Calculated properties

r2SCAN run on Ca3Ag2Al7 (space group R-3m), (10-11) surface finished: workfunction = 3.06 eV
r2SCAN+rVV10 run on NaPtGa2 (space group Cmcm), (010) surface finished: workfunction = 2.84 eV
r2SCAN run on CsPaSc2As2Te2 (space group R-3m), (0001) surface finished: workfunction = 1.53 eV
r2SCAN run on MoNi3 (space group Pmmn), (011) surface, no spin finished: workfunction = 5.03 eV
r2SCAN run on Ti2Os4AlSb (space group P4/mmm), (201) surface finished: workfunction = 4.43 eV
r2SCAN run on Cu15Sc7Ir8O30 (space group C2/m), (110) surface finished: workfunction = 4.65 eV
r2SCAN run on BeIr2O4 (space group Pnma), (121) surface finished: workfunction = 5.41 eV
r2SCAN run on RhPdAl2 (space group Pmma), (001) surface finished: workfunction = 4.94 eV
r2SCAN run on V5Mn4Fe2 (space group I4/mmm), (100) surface finished: workfunction = 3.65 eV
r2SCAN+rVV10 run on orthorhombic IrSi, (010) surface finished: workfunction = 4.99 eV [lab value: IrSi (Pnma): work function 5.08 eV (photoemission in UHV)]
r2SCAN run on Sr2Ca3LaCu2Zn4Si6 (space group C2/m), (001) surface finished: workfunction = 2.19 eV
r2SCAN run on Hf3CuBe5 (space group P-62m), (30-32) surface finished: workfunction = 3.92 eV
r2SCAN run on TiSb (space group P213), (100) surface finished: workfunction = 4.22 eV
r2SCAN+rVV10 run on MnTaN2 (space group Cmcm), (113) surface finished: workfunction = 4.17 eV
r2SCAN run on Ta2Os5GeB2 (space group P4/mbm), (311) surface finished: workfunction = 4.87 eV
r2SCAN run on Heusler HoPd2Pb, (331) surface finished: workfunction = 3.99 eV
r2SCAN run on TaPt5Si (space group P4/mmm), (113) surface finished: workfunction = 5.18 eV
PBEsol run on Ta3Re4Al (space group I4/mmm), (314) surface finished: workfunction = 4.41 eV
r2SCAN run on EuNi2As2 (space group P4/nmm), (111) surface finished: workfunction = 4.06 eV
r2SCAN run on ScSn2 (space group P6222), (11-21) surface finished: workfunction = 3.79 eV
r2SCAN run on Pt7Si2Bi (space group I4/mmm), (001) surface finished: workfunction = 4.35 eV
r2SCAN run on ZrTc (space group Pm-3m), (221) surface finished: workfunction = 3.84 eV
r2SCAN run on pyrite-type NiP2, (111) surface, no spin finished: workfunction = 5.10 eV
r2SCAN+rVV10 run on Rh2Bi (space group P63/mmc), (0001) surface finished: workfunction = 4.15 eV